How well do first-principles methods describe Ca10Pt7Ge3 (P63/mcm)?

Volume
- calculated, r2SCAN meta-GGA: 23.35 Å³/atom
- measured: 23.32 Å³/atom (293 K, diffraction)